We ran PBE+U on K2Co3Ge5O14 (space group P-1) and found that its largest spin moment on one atom is 2.720 μB.

We ran PET-OMAD-S (machine-learned potential) on HfWC (space group P3m1) and found that its volume is 14 Å³ per atom.

When LaFeTe3 (space group #221) is calculated with WC, the density of states within about 0.2 eV of the Fermi level is 1.425 states/eV per atom, the spin polarisation near the Fermi level is -64.65 % and the largest spin moment on one atom is 2.394 μB.

When Y2O2Se (space group #139) (at a pressure of 6 GPa) is calculated with HSE06, the calculated smallest direct gap is 3.669 eV.

When rhombohedral Al4C3 is calculated with PET-OMAD-S (machine-learned potential), the volume is 11 Å³ per atom. Experimentally, it has a volume of 11.42 Å³/atom (diffraction).

We ran HSE06 on Mg5Se4Te (space group #119) and found that its calculated smallest direct gap is 2.961 eV.

We ran WC on W3GeSi5 (space group #42) (uniaxial ε_[001] = -3%, ε⊥ = 0) and found that its calculated band gap is 0.0 eV.

We ran optB88-vdW on Ru6Rh7Co (space group #156) (remark: doubtful: it includes the strain energy of another functional's geometry) and found that its formation energy is 0.0 eV per atom.

When 1T-FeI2 is calculated with LDA, the density of states within about 0.4 eV of the Fermi level is 1.180 states/eV per atom and the largest spin moment on one atom is 3.384 μB. In the lab, it shows an ordered moment of 3.7 μB (for Fe).

We ran r2SCAN+rVV10 on Bi2TiAlO6 (space group #38) and found that its net magnetic moment is 0.1 μB per atom.

When MoReSe4 (space group #8) (same cell size and shape as MoReTe4) is calculated with PBE+D3(BJ), the mean distance to the nearest neighbour is 2.541 Å and the mean distance from the Se site to its 3 nearest neighbours is 2.560 Å.

We ran PBE on Sn2VSe3Te3 (space group #156) (remark: doubtful: it includes the strain energy of another functional's geometry) and found that its formation energy is -0.2 eV per atom.